Relaxed structures from a DFT study of Ru on Al's site in AlSb (F-43m)

They can include metastable forms and reference structures, such as a clean host or a free molecule. Learned potentials proposed many of the starting structures, and made any amorphous part.

A periodic cell (Al26RuSb27, charge -3, net moment 2 μB), relaxed in DD-RSH-CAM:
54
Lattice="9.2372 0 -9.2372 0 9.2372 -9.2372 9.2372 9.2372 0" pbc="T T T"
Al 12.306 12.258 -18.4
Al 15.464 15.469 -18.38
Sb 17.069 17.103 -17.074
Sb 13.865 13.868 -16.959
Sb 10.832 10.722 -16.872
Al 18.378 15.469 -15.467
Al 12.334 9.238 -15.376
Al 9.308 12.259 -15.399
Al 15.377 12.332 -15.381
Al 12.328 15.362 -15.383
Al 15.441 18.395 -15.441
Sb 10.772 7.668 -13.868
Sb 7.687 10.768 -13.865
Sb 13.854 10.764 -13.857
Sb 16.956 13.868 -13.866
Sb 13.857 16.938 -13.856
Sb 10.755 13.867 -13.845
Al 12.29 6.133 -12.288
Al 9.243 9.226 -12.328
Al 15.379 9.247 -12.332
Al 6.178 12.315 -12.292
Al 12.332 12.332 -12.332
Al 18.393 12.251 -12.306
Al 15.386 15.367 -12.326
Al 12.27 18.394 -12.273
Al 9.331 15.468 -12.25
Sb 10.768 4.541 -10.774
Sb 7.702 7.678 -10.771
Sb 13.87 7.671 -10.774
Sb 16.903 10.688 -10.813
Sb 4.604 10.768 -10.785
Sb 10.777 10.788 -10.776
Sb 7.698 13.914 -10.777
Sb 13.847 13.87 -10.753
Sb 10.636 17.102 -10.647
Al 15.409 12.251 -9.319
Al 12.243 15.469 -9.332
Ru 9.257 0.262 -9.22
Al 9.239 6.1 -9.235
Al 6.144 9.227 -9.23
Al 12.331 9.227 -9.242
Al 9.236 12.359 -9.237
Sb 7.7 4.541 -7.704
Sb 4.606 7.667 -7.701
Sb 10.775 7.678 -7.699
Sb 7.698 10.787 -7.697
Sb 13.87 10.771 -7.689
Sb 10.777 13.912 -7.696
Al 6.184 6.133 -6.183
Al 12.297 12.315 -6.178
Al 9.231 9.226 -6.143
Sb 4.619 4.612 -4.617
Sb 7.699 7.672 -4.604
Sb 10.786 10.77 -4.607

A periodic cell (Al26RuSb27, charge -1, net moment 2 μB), relaxed in DD-RSH-CAM:
54
Lattice="9.2372 0 -9.2372 0 9.2372 -9.2372 9.2372 9.2372 0" pbc="T T T"
Al 12.289 12.315 -18.432
Sb 10.739 10.755 -16.96
Sb 17.026 16.898 -17.013
Sb 13.853 13.867 -16.934
Al 15.462 18.463 -15.455
Al 12.292 9.29 -15.415
Al 9.277 12.32 -15.414
Al 15.382 12.322 -15.387
Al 12.326 15.407 -15.387
Sb 10.789 7.7 -13.873
Sb 7.713 10.785 -13.874
Sb 13.853 10.773 -13.858
Sb 10.781 13.867 -13.858
Sb 16.926 13.869 -13.854
Sb 13.856 16.982 -13.856
Al 6.149 6.174 -12.322
Al 12.316 6.169 -12.308
Al 9.245 9.234 -12.331
Al 15.413 9.29 -12.302
Al 6.149 12.29 -12.323
Al 12.326 12.321 -12.326
Al 18.438 12.328 -12.299
Al 9.235 15.379 -12.311
Al 12.253 18.463 -12.253
Sb 10.778 4.622 -10.775
Sb 7.697 7.71 -10.775
Sb 13.879 7.704 -10.784
Sb 4.595 10.784 -10.761
Sb 10.785 10.777 -10.781
Sb 16.963 10.763 -10.763
Sb 7.688 13.829 -10.787
Sb 13.857 13.868 -10.78
Sb 10.686 16.9 -10.696
Al 15.421 12.32 -9.276
Al 9.238 6.16 -9.235
Al 6.14 9.234 -9.229
Al 12.336 9.236 -9.24
Al 9.24 12.309 -9.233
Al 6.17 15.384 -9.237
Al 12.305 15.385 -9.233
Sb 7.698 4.621 -7.696
Sb 4.597 7.701 -7.684
Sb 10.78 7.71 -7.695
Sb 7.691 10.777 -7.69
Sb 13.884 10.784 -7.71
Sb 10.793 13.83 -7.681
Al 6.163 6.169 -6.159
Al 9.242 15.379 -6.16
Al 3.094 3.051 -6.145
Al 9.234 9.236 -6.141
Sb 4.62 4.622 -4.616
Sb 7.69 7.703 -4.598
Sb 10.764 10.786 -4.594
Ru 9.227 9.233 -0.008

A periodic cell (Al26RuSb27, charge -2, net moment 1 μB), relaxed in DD-RSH-CAM:
54
Lattice="9.2372 0 -9.2372 0 9.2372 -9.2372 9.2372 9.2372 0" pbc="T T T"
Al 12.301 12.277 -18.387
Al 15.449 15.438 -18.426
Sb 17.118 17.032 -17.112
Sb 10.832 10.703 -16.858
Sb 13.862 13.883 -16.937
Al 15.484 18.435 -15.478
Al 12.345 9.229 -15.353
Al 9.313 12.282 -15.395
Al 15.379 12.331 -15.381
Al 12.333 15.402 -15.373
Al 18.429 15.435 -15.444
Sb 10.781 7.664 -13.852
Sb 7.707 10.772 -13.865
Sb 13.848 10.781 -13.852
Sb 16.934 13.883 -13.86
Sb 13.853 17.001 -13.851
Sb 10.771 13.884 -13.841
Al 12.291 6.111 -12.288
Al 9.244 9.221 -12.321
Al 6.163 12.288 -12.301
Al 12.323 12.333 -12.32
Al 18.387 12.273 -12.302
Al 9.277 15.435 -12.259
Al 15.373 15.404 -12.328
Al 12.223 18.437 -12.224
Sb 10.759 4.545 -10.762
Sb 7.699 7.686 -10.765
Sb 13.858 7.665 -10.782
Sb 16.89 10.669 -10.83
Sb 4.596 10.77 -10.758
Sb 10.779 10.778 -10.774
Sb 7.686 13.867 -10.78
Sb 13.844 13.884 -10.762
Sb 10.583 17.036 -10.595
Al 15.412 12.267 -9.32
Al 12.251 15.439 -9.274
Ru 9.246 0.237 -9.22
Al 9.233 6.111 -9.231
Al 6.142 9.221 -9.221
Al 12.328 9.219 -9.241
Al 9.235 12.332 -9.233
Sb 7.703 4.545 -7.705
Sb 4.609 7.665 -7.685
Sb 10.769 7.685 -7.698
Sb 7.691 10.78 -7.689
Sb 13.875 10.77 -7.706
Sb 10.783 13.863 -7.681
Al 6.177 6.114 -6.178
Al 12.308 12.285 -6.162
Al 9.223 9.219 -6.141
Sb 4.616 4.593 -4.614
Sb 7.685 7.664 -4.61
Sb 10.76 10.772 -4.598
Al 6.119 9.231 -3.113

A periodic cell (Al26RuSb27, charge -2, net moment 3 μB), relaxed in DD-RSH-CAM:
54
Lattice="9.2372 0 -9.2372 0 9.2372 -9.2372 9.2372 9.2372 0" pbc="T T T"
Al 12.293 12.285 -18.414
Al 15.419 15.419 -18.414
Sb 16.958 16.968 -16.952
Sb 10.758 10.749 -16.944
Sb 13.851 13.853 -16.943
Al 12.293 9.279 -15.41
Al 9.289 12.285 -15.409
Al 15.379 12.319 -15.378
Al 12.319 15.379 -15.384
Al 18.419 15.417 -15.414
Al 15.412 18.439 -15.408
Sb 10.778 7.689 -13.869
Sb 7.7 10.779 -13.858
Sb 13.851 10.759 -13.852
Sb 10.761 13.853 -13.852
Sb 13.853 16.946 -13.85
Sb 16.944 13.854 -13.85
Al 12.307 6.155 -12.302
Al 9.24 9.225 -12.323
Al 15.411 9.28 -12.292
Al 6.17 12.313 -12.296
Al 12.325 12.319 -12.325
Al 18.417 12.286 -12.293
Al 9.289 15.418 -12.286
Al 15.387 15.381 -12.317
Al 12.295 18.439 -12.293
Sb 10.777 4.588 -10.776
Sb 7.698 7.689 -10.768
Sb 13.873 7.69 -10.774
Sb 16.947 10.748 -10.757
Sb 4.607 10.779 -10.767
Sb 10.776 10.778 -10.773
Sb 7.7 13.883 -10.767
Sb 13.853 13.854 -10.759
Sb 10.749 16.968 -10.748
Al 15.412 12.286 -9.286
Al 12.287 15.418 -9.284
Ru 9.234 0.008 -9.232
Al 9.234 6.122 -9.232
Al 6.142 9.225 -9.226
Al 12.325 9.225 -9.237
Al 9.234 12.327 -9.231
Sb 7.691 4.588 -7.688
Sb 4.596 7.689 -7.688
Sb 10.77 7.688 -7.696
Sb 7.692 10.777 -7.69
Sb 13.862 10.778 -7.697
Sb 10.771 13.88 -7.695
Al 6.164 6.155 -6.159
Al 12.301 12.311 -6.165
Al 9.228 9.225 -6.141
Sb 4.616 4.613 -4.612
Sb 7.692 7.69 -4.593
Sb 10.769 10.778 -4.605

A periodic cell (Al26RuSb27, net moment 1 μB), relaxed in HSE06:
54
Lattice="9.2372 0 -9.2372 0 9.2372 -9.2372 9.2372 9.2372 0" pbc="T T T"
Al 12.299 12.277 -18.445
Sb 17.016 17.023 -17.001
Sb 10.787 10.655 -16.908
Sb 13.861 13.871 -16.945
Al 9.265 6.195 -15.397
Al 9.264 12.282 -15.402
Al 15.4 12.333 -15.405
Sb 13.854 10.816 -13.859
Sb 10.77 13.873 -13.851
Sb 16.936 13.875 -13.863
Sb 13.855 16.95 -13.858
Sb 10.798 7.698 -13.824
Sb 7.712 10.79 -13.834
Al 6.158 6.167 -12.313
Al 9.245 9.236 -12.3
Al 6.168 12.33 -12.301
Al 12.308 12.333 -12.31
Sb 10.767 4.582 -10.759
Sb 7.702 7.697 -10.769
Sb 13.848 7.699 -10.784
Sb 16.913 10.662 -10.81
Sb 4.627 10.79 -10.766
Sb 10.782 10.786 -10.766
Sb 7.707 13.873 -10.769
Sb 13.852 13.873 -10.769
Sb 10.697 17.02 -10.706
Al 15.413 12.286 -9.254
Ru 9.226 0.077 -9.246
Al 9.243 6.149 -9.236
Al 3.065 6.197 -9.217
Al 15.417 6.195 -9.244
Al 6.162 9.238 -9.233
Al 12.324 9.239 -9.233
Al 9.244 12.328 -9.23
Sb 7.719 4.585 -7.71
Sb 4.638 7.701 -7.682
Sb 10.779 7.7 -7.701
Sb 7.701 10.787 -7.699
Sb 13.854 10.792 -7.695
Sb 10.784 13.87 -7.689
Al 6.182 0.043 -6.163
Al 3.089 3.096 -6.152
Al 6.18 6.133 -6.173
Al 12.317 6.159 -6.16
Al 9.241 9.241 -6.165
Al 3.119 9.229 -6.112
Sb 4.632 4.624 -4.61
Sb 7.691 7.701 -4.64
Sb 10.777 10.792 -4.63
Al 3.066 0.04 -3.063
Al 3.075 6.129 -3.053
Al 9.228 6.192 -3.07
Al 6.113 9.228 -3.132
Al 9.224 12.292 -3.073

A periodic cell (Al26RuSb27, net moment 1 μB), relaxed in DD-RSH-CAM:
54
Lattice="9.2372 0 -9.2372 0 9.2372 -9.2372 9.2372 9.2372 0" pbc="T T T"
Al 12.291 12.271 -18.442
Sb 17.011 17.017 -16.984
Sb 10.785 10.646 -16.906
Sb 13.858 13.869 -16.948
Al 9.27 6.192 -15.39
Al 9.268 12.278 -15.407
Al 15.398 12.334 -15.407
Al 12.357 9.234 -15.347
Sb 13.85 10.823 -13.86
Sb 10.767 13.872 -13.853
Sb 16.935 13.875 -13.863
Sb 13.853 16.95 -13.859
Sb 10.803 7.699 -13.819
Sb 7.713 10.794 -13.831
Al 6.157 6.168 -12.313
Al 9.245 9.235 -12.3
Al 6.169 12.333 -12.299
Al 12.305 12.335 -12.309
Sb 10.767 4.581 -10.758
Sb 7.7 7.698 -10.769
Sb 13.853 7.702 -10.785
Sb 16.907 10.66 -10.817
Sb 4.626 10.792 -10.765
Sb 10.783 10.784 -10.765
Sb 7.71 13.876 -10.767
Sb 13.851 13.873 -10.769
Sb 10.708 17.015 -10.715
Al 15.417 12.285 -9.261
Ru 9.221 0.06 -9.248
Al 3.066 6.198 -9.216
Al 9.243 6.15 -9.237
Al 15.417 6.196 -9.241
Al 6.16 9.237 -9.233
Al 12.327 9.238 -9.233
Al 9.244 12.327 -9.23
Sb 7.721 4.584 -7.711
Sb 4.637 7.702 -7.68
Sb 10.78 7.702 -7.702
Sb 7.7 10.787 -7.7
Sb 13.858 10.794 -7.697
Sb 10.785 13.87 -7.69
Al 6.179 0.048 -6.157
Al 3.093 3.096 -6.154
Al 6.182 6.133 -6.175
Al 12.315 6.157 -6.161
Al 9.242 9.241 -6.166
Sb 4.634 4.627 -4.61
Sb 7.691 7.704 -4.64
Sb 10.776 10.795 -4.632
Al 3.067 0.045 -3.067
Al 9.229 6.192 -3.074
Al 6.11 9.235 -3.138
Al 9.219 12.292 -3.073
Al 3.079 6.129 -3.048
